Calculated properties

C5 Si4 Sn1 in R3m, no. 160, (10-10)-plane biaxial strain: +2%, cell clamped out of plane; DFT (LDA); elastic strain energy: 14.22 meV/atom; mean in-plane stress (negative in compression): 9.815 GPa
C11b CuZr2; PET-OMAD-S (machine-learned potential) (remark: without LO-TO splitting); highest optical phonon frequency at Γ: 200 1/cm
C2 Ta1 W1 in R-3m, no. 166, under +1.12% shear between [11-20] and [0001]; PET-MAD-S 1.6 (machine-learned potential); elastic strain energy: 0.895 meV/atom; τ: 2.415 GPa
GeSb2Te4, sheet; HSE06@PBE (remark: doubtful); electron affinity (EA): 4.0 eV
ZrGeO4 in Cmmm, at 1.5 GPa; DFT-PBEsol; static relative permittivity: 24
La2 O2 Se1 in P-3m1, no. 164, (10-10) biaxial strain, ε = -0.5%; DFT-PBEsol; static relative permittivity: 16
Ag1 Cl2 Na1 in R-3m, no. 166; DFT-PBEsol; CBM effective mass: 0.34 mₑ
O6 Pb1 Sn2 Sr1 in P4/mmm, no. 123; DFT-PBE; formation energy from the elements: -1.7 eV/atom
HfSnS4, sheet, +4.5% uniaxial strain along a shortest lattice vector, other dimensions held; DFT-PBEsol; ionization energy: 6.7 eV
demicheleite-(Cl) (BiSCl) in Pnma, -3% uniaxial strain along [010]; PBE+D3(BJ); volume per atom: 25 Å³ per atom; vs experimental value: unstrained BiSCl (Pnma): volume = 25.79 Å³/atom (diffraction)
hcp Cu in P63/mmc; DFT-r2SCAN; volume per atom: 11 Å³ per atom; vs experimental value: Cu (Fm-3m): volume = 11.83 Å³/atom (diffraction)
ScTaO4 in P-4m2; MACE-MPA-0+D3(BJ) (machine-learned potential); volume per atom: 11 Å³ per atom
Ga3PSb2 in P3m1, +2% uniaxial strain along [11-20]; DFT-PBEsol; mean transverse normal strain: -0.494 %
Ga1 Mg1 N4 Sc1 Sn1 in Pm, no. 6; DFT-r2SCAN (remark: without LO-TO splitting); highest optical phonon frequency at Γ: 691 1/cm
Co2 Ir1 in P-3m1, no. 164; MACE-MPA-0 (machine-learned potential) (remark: not the ground state); volume per atom: 12 Å³ per atom
Ge3 Hf3 N8 in Imm2, no. 44; DFT-PBE (remark: doubtful); reciprocal of the direction-averaged inverse hole effective mass: 0.835 mₑ
Al4 As3 P1 in Pmm2, no. 25; GFN1-xTB (tight binding); Debye temperature from elastic constants: 352.9 K
Li2 O6 Sb1 Ta1 in R3, no. 146, (0001) biaxial strain, ε = -0.5%; DFT (LDA); volume per atom: 10 Å³ per atom
trigonal Te; DFT (LDA) (remark: without LO-TO splitting); highest optical phonon frequency at Γ: 125 1/cm; vs experimental value: highest zone-centre phonon = 141 cm⁻¹ (Raman at room temperature)
Mo1 Te4 W1 in Pmma, no. 51, ε = +1% along [001], all other strain components zero; PBE0@PBE; computed Eg^dir: 1.947 eV
N2 O3 Zr3 in Cmc21, no. 36, (001) biaxial strain, ε = +2.25%; HSE06@PBE; computed Eg^dir: 4.238 eV
Fe2 O1 S2 Sr1 in Pmmn, no. 59; DFT-PBEsol; largest on-site spin moment: 2.918 μB; vs experimental value: ordered moment = 3.3 μB (for Fe, 10 K, neutron powder diffraction)
Bi2 Pb1 Sn1 in R3m, no. 160, P = 6 GPa; DFT (LDA) (remark: doubtful); lattice parameter c: 23.89 angstrom
WReS4, sheet; DFT-r2SCAN; N(E) within ~0.2 eV of EF: 0.469 states/eV per atom